| formula | space group | system | functional | volume per atom [Å^3/atom] | expt. |
|---|---|---|---|---|---|
| ScK2CsP2O8 | P-3m1 | +2.4% uniaxial strain along [11-20] | HSEsol | 14.5 | unstrained ScK2CsP2O8 (P-3m1): volume = 14.72 Å³/atom (293 K, diffraction) |